Computed values

Within r²SCAN+rVV10, tetragonal Ag2TeI4 (I4/m) is found to have a calculated least direct gap with spin-orbit coupling of 1.72 eV.

Within r2SCAN, orthorhombic TlAsO4 (Cmcm) is found to have a calculated least direct gap with spin-orbit coupling of 1.35 eV.

monoclinic Sb3AsS6 (P2_1/m) was studied in r²SCAN+rVV10, where its calculated least direct gap with spin-orbit coupling equals 0.58 eV.

Within r²SCAN+rVV10, triclinic C17H14ClIO2S (P-1) is found to have a calculated least direct gap with spin-orbit coupling of 2.75 eV.

trigonal TlScGeBr6 (P312) was studied in r²SCAN+rVV10, where its calculated least direct gap with spin-orbit coupling equals 2.79 eV.

tetragonal Tl2CdF4 (thallium cadmium fluoride) (I4/mmm) was studied in r2SCAN, where its calculated least direct gap with spin-orbit coupling equals 3.86 eV.

monoclinic Na4I3Br (P2/c) was studied in r²SCAN+rVV10, where its calculated least direct gap with spin-orbit coupling equals 3.97 eV.

monoclinic TlInW2O8 (thallium indium tungsten oxide) (C2/c) was studied in r2SCAN, where its calculated least direct gap with spin-orbit coupling equals 2.91 eV.

Experimentally, Bi2Te2S (R-3m) has a band gap of 0.22 eV (polycrystal, from the Seebeck coefficient against temperature). monoclinic Bi2Te2S (P2_1/m) was studied in r²SCAN+rVV10, where its calculated least direct gap with spin-orbit coupling equals 0.34 eV.

tetragonal Na2TlSbS4 (P-42_1c) was studied in r²SCAN+rVV10, where its calculated least direct gap with spin-orbit coupling equals 2.31 eV.

Within r2SCAN, tetragonal K2TlCd2F7 (potassium thallium cadmium fluoride) (I4/mmm) is found to have a calculated least direct gap with spin-orbit coupling of 4.60 eV.

Within r2SCAN, trigonal Cs2HfF6 (cesium hafnium fluoride) (P-3m1) is found to have a calculated least direct gap with spin-orbit coupling of 8.21 eV.

Within r2SCAN, hexagonal Ac3MgAlS7 (actinium magnesium aluminum sulfide) (P6_3) is found to have a calculated least direct gap with spin-orbit coupling of 3.14 eV.

Within r2SCAN, rhombohedral NaY2BiO6 (sodium yttrium bismuth oxide) (R3) is found to have a calculated least direct gap with spin-orbit coupling of 2.60 eV.

Within r2SCAN, tetragonal CuAuGa2S4 (copper gold gallium sulfide) (I-4) is found to have a calculated least direct gap with spin-orbit coupling of 0.77 eV.

monoclinic K3NaTl2I6 (potassium sodium thallium iodide) (C2/m) was studied in r²SCAN+rVV10, where its calculated least direct gap with spin-orbit coupling equals 3.35 eV.

Within r²SCAN+rVV10, KLiAl2I8 (P-3) is found to have a calculated least direct gap with spin-orbit coupling of 3.85 eV.

monoclinic MgHg(SO4)2 (C2/m) was studied in r2SCAN, where its calculated least direct gap with spin-orbit coupling equals 3.50 eV.

Within r²SCAN+rVV10, orthorhombic Rb3NaTe2 (rubidium sodium telluride) (Ibam) is found to have a calculated least direct gap with spin-orbit coupling of 2.14 eV.

Within r²SCAN+rVV10, tetragonal Rb2BiInTe4 (rubidium bismuth indium telluride) (I-42m) is found to have a calculated least direct gap with spin-orbit coupling of 1.15 eV.

AgHgS (C2/m) was studied in r²SCAN+rVV10, where its calculated least direct gap with spin-orbit coupling equals 1.34 eV.

Rb5NpO6 (C2/m) was studied in r2SCAN, where its calculated least direct gap with spin-orbit coupling equals 1.27 eV.

Within r2SCAN, monoclinic KNaHfO3 (potassium sodium hafnium oxide) (C2/c) is found to have a calculated least direct gap with spin-orbit coupling of 4.33 eV.

Within r²SCAN+rVV10, monoclinic Cs2UO2Br4 (P2_1/c) is found to have a calculated least direct gap with spin-orbit coupling of 1.95 eV.